Q: What does DFT-r2SCAN give for ZrGe2N4 (P4122)?
A: The volume is 11.2 Å³/atom.

Q: What does r²SCAN+rVV10 give for RhMo2Te4 (P63/mmc)?
A: The net magnetic moment is 0.00 μB/atom.

Q: What does DFT-r2SCAN give for Pd3AgGe (Amm2)?
A: The net magnetic moment is 0.00 μB/atom.

Task: estimate the DFT-r2SCAN result for SrHfSnS5 (Imma).
Answer: density 4.94 g/cm³, energy above competing phases 195 meV/atom and cohesive energy 4.57 eV/atom

Task: estimate the r²SCAN+rVV10 result for Heusler Co2MnSi.
Answer: formation energy -0.51 eV/atom
As measured, it has a formation enthalpy of -0.439 eV per atom (at 298 K, by direct synthesis calorimetry).

Task: estimate the DFT-r2SCAN result for InWO (P-3).
Answer: formation energy -0.97 eV/atom

Task: estimate the DFT-HSE06 result for β-HgCrO4.
Answer: calculated band gap 2.73 eV

Q: What does r²SCAN+U give for CuMnRh2O5 (P-6m2)?
A: The density is 6.65 g/cm³.

Q: What does DFT-r2SCAN give for Hf3Te (C2/m)?
A: The shear modulus is 12 GPa and the Young's modulus is 32 GPa.

Q: What does r²SCAN+U+rVV10 give for CoTa2O7 (P-1)?
A: The formation energy is -2.44 eV/atom.

Q: What does DFT-r2SCAN give for TaPt2B (P-1)?
A: The volume is 13.3 Å³/atom.

Task: estimate the DFT-r2SCAN result for SrInRhO4 (P-1).
Answer: volume 14.3 Å³/atom

Q: What does DFT-r2SCAN give for Ta2BC (010) (Cmcm)?
A: The work function is 4.42 eV.

Q: What does r²SCAN+rVV10 give for AuTaWTe5 (Pm)?
A: The formation energy is -0.16 eV/atom.

Q: What does DFT-r2SCAN give for BaZnGe (P63/mmc)?
A: The calculated band gap is 0.00 eV.

Q: What does r²SCAN+rVV10 give for NiC (F-43m)?
A: The volume is 9.9 Å³/atom.

Q: What does DFT-HSE06 give for LaCoO3 (C2/c)?
A: The net magnetic moment is 0.40 μB/atom.
Measurements on LaCoO3 (perovskite, pseudocubic) find a saturation moment per atom of 0.7 μB (10 K, per Co, at 25 kOe in plane; epitaxial film, tensile-strained on SrTiO3/Si(100), SQUID magnetometry).

Task: estimate the DFT-r2SCAN result for Cr7Ge (Pmma).
Answer: largest atomic moment 2.77 μB, magnetisation 0.00 T and size of the spin polarisation at Fermi level 0.00 %

Q: What does DFT-r2SCAN give for CuFe5N4 (P1)?
A: The net magnetic moment is 0.24 μB/atom.

Task: estimate the DFT-r2SCAN result for CoNi3Si2 (P21/m).
Answer: shear modulus 97 GPa and Young's modulus 255 GPa

Task: estimate the r²SCAN+rVV10 result for AgCuSF6 (P1).
Answer: lead of parallel spins over the best other order -28 meV per magnetic atom

Task: estimate the DFT-r2SCAN result for ZnFe2GeN4 (Pmn21).
Answer: density 5.58 g/cm³, energy above competing phases 47 meV/atom and cohesive energy 4.43 eV/atom

Q: What does DFT-HSE06 give for NaBiCuTaO6 (R3)?
A: The largest atomic moment is 1.13 μB, the magnetisation is 0.00 T and the lead of parallel spins over the best other order is -17 meV per magnetic atom.

Q: What does DFT-r2SCAN give for TiWB2 (I41md)?
A: The bulk modulus is 295 GPa.

Q: What does r²SCAN+rVV10 give for RhSbTeO6 (P21)?
A: The density is 6.81 g/cm³, the energy above competing phases is 65 meV/atom, the cohesive energy is 4.35 eV/atom and the states at Fermi level is 0.13 per eV per atom.

Q: What does DFT-r2SCAN give for Cu2AgSn (Pmmn)?
A: The formation energy is 0.08 eV/atom.

Task: estimate the r²SCAN+U+rVV10 result for Mn2WO7 (P-1).
Answer: density 6.78 g/cm³ and energy above competing phases 51 meV/atom

Task: estimate the DFT-r2SCAN result for CoPd5Pb3BiSe4 (P1).
Answer: density 9.35 g/cm³, cohesive energy 3.67 eV/atom and states at Fermi level 0.254 per eV per atom

Q: What does r²SCAN+rVV10 give for LaHfO2(AsO4) (Pbcn)?
A: The formation energy is -3.01 eV/atom.

Q: What does DFT-PBEsol give for NiPdCu2 (P4/mmm)?
A: The formation energy is -0.01 eV/atom.

Task: estimate the DFT-r2SCAN result for Rh3F4 (P-1).
Answer: density 7.47 g/cm³, energy above competing phases 98 meV/atom, cohesive energy 4.12 eV/atom and states at Fermi level 0.36 per eV per atom

Task: estimate the DFT-r2SCAN result for MgCrS2 (C2/c).
Answer: volume 17.3 Å³/atom